Crystal; Symmetry; Case; observed; Method; Remark; Result
Ni3Al3Si; R-3m, #166; -; -; HSE06; -; "electronic density of states near the Fermi level (within about 0.2 eV) 0.246 states/eV per atom; VRH shear modulus G 86.84 GPa; E_Hill 220.4 GPa; elastic tensor component C11 298.8 GPa; elastic tensor component C12 109.9 GPa; elastic tensor component C13 82.10 GPa"
Mg2Sc2O5; P63/mmc, #194; -4.5% uniaxial strain along [1-100], other dimensions held; -; MS2; -; calculated smallest valence-to-conduction band gap at the same k-point 3.864 eV
Mg2AlSbN4; Pmn21; -; -; r2SCAN; -; direction-averaged hole mass mh (harmonic mean) 1.429 m₀
CaPdSn; P21/c, #14; -; -; r2SCAN; doubtful: this method may have relaxed the cell to another structure than the given one; "electronic density of states near the Fermi level (within about 0.4 eV) 0.351 states/eV per atom; VRH shear modulus G 13.42 GPa; E_Hill 37.02 GPa"
AlB4N5; I-4, #82; +1.5% uniaxial strain along [001]; -; PET-MAD-S 1.6 (machine-learned potential); -; "energy relative to the unstrained structure 2.587 meV/atom; applied uniaxial stress (σ > 0 for tension) 8.178 GPa"
AuAgS4; P2/c, #13; -; -; B1WC; -; calculated smallest valence-to-conduction band gap at the same k-point 1.856 eV
tellurium dioxide; C2/c, #15; +4.5% shear strain between [100] and [010]; -; mBEEF; -; electron band mass 0.50 m₀
C4H12Br4FeP; F-43m, #216; at 0.5 GPa; -; HISS; -; "direction-averaged hole mass mh (harmonic mean) 1.003 m₀; largest atomic spin magnetic moment 4.067 Bohr magnetons"
C5H4F2OS2; C2/c; +1% biaxial strain in the (100) plane; -; HSE06+D3; -; calculated band gap 4.53 eV
CuV3O8; C2/m, #12; +0.5% biaxial strain in the (010) plane; -; r²SCAN+D3(BJ); -; "electronic density of states near the Fermi level (within about 0.4 eV) 0.230 states/eV per atom; DOS spin polarization near EF 16.29 %; largest atomic spin magnetic moment 0.791 Bohr magnetons"
C28H14Cl2N4; P-1, #2; +0.75% biaxial strain in the (001) plane; unstrained C28H14Cl2N4 (P-1): volume = 11.19 Å³/atom (274 K, diffraction); r²SCAN+D3(BJ); -; cell volume per atom 10.7 Å³ per atom
Ti2CuAl; P21/m, #11; +2.4% uniaxial strain along [100], other dimensions held; -; PBEsol; -; "electronic density of states near the Fermi level (within about 0.2 eV) 0.761 states/eV per atom; energy relative to the unstrained structure 3.892 meV/atom; applied uniaxial stress (σ > 0 for tension) 4.233 GPa"
MgZrBi; P4/nmm; -; -; r2SCAN; -; heat of formation -0.44 eV per atom
HgAt2; I-42d, #122; -; -; HISS; -; electron band mass 0.20 m₀
CsNa2P; Fm-3m, #225; -; -; QSGW; -; calculated band gap 2.40 eV
Nb8Co4SnSb3; Cm, #8; -; -; PBEsol; -; mean first-shell distance at the Nb site 2.540 Å